Simulation summary

HSE12 gives tetragonal ordered RuAl0.5Ga0.5 (space group P4/mmm) (remark: without LO-TO splitting) a highest-frequency Γ mode without LO–TO splitting of 326 1/cm.
r²SCAN0 predicts that orthorhombic Cd2MgSe2Te (space group Imm2) (constrained to the MgZn2Se2Te lattice) has a theoretical energy gap of 3.33 eV.
HSE06 hybrid DFT predicts that rhombohedral Br6CdLi2Sn (space group R3) has a theoretical direct band gap of 3.472 eV.
PET-OMAD-S+D3(BJ) (machine-learned potential) gives tetragonal S2Si an average lattice thermal conductivity at 300 K of 9.195 W m-1 K-1, a phonon thermal conductivity perpendicular to the c-axis at 300 K of 7.969 W m-1 K-1, a c-axis lattice thermal conductivity at 300 K of 11.65 W m-1 K-1 and a mean κ_lat of the monoisotopic crystal at T = 300 K of 9.343 W m-1 K-1.
HISS predicts that monoclinic AgBaBr2I (space group C2/m) (remark: doubtful: it includes the strain energy of another functional's geometry) has a formation energy referenced to the C2/m phases of BaAgI3 and BaAgBr3 of 15.39 meV atom⁻¹.
r2SCAN meta-GGA gives trigonal Hf6N2O (space group P-31m) an average volume per atom of 15.3 Å³/atom.
HSE06 hybrid DFT predicts that cubic AgNb6Pt (space group Pm-3) (remark: doubtful: it includes the strain energy of another functional's geometry) has an E_form of -0.15 eV per atom.
r2SCAN meta-GGA gives cubic Co4ScZn (space group F-43m) (ε_[111] = +3%, uniaxial) an average volume per atom of 13.0 Å³/atom.
PET-OMat-S (machine-learned potential) gives AgPt2Ga (space group I4/mmm) (remark: without LO-TO splitting) a highest-frequency Γ mode without LO–TO splitting of 193 1/cm.
rVV10 gives trigonal Li3O4P (space group P-3m1) an average volume per atom of 10.1 Å³/atom. In experiments on Li3O4P (Pnma), the volume is 9.93 Å³/atom (diffraction).
DFT (PBEsol) gives trigonal AgGa3Sc2 (space group P3m1) a room-temperature resistivity of 25.8 μΩ·cm.
r2SCAN meta-GGA gives ZrAg2Ga (space group I4/mmm) an E_form of -0.12 eV per atom.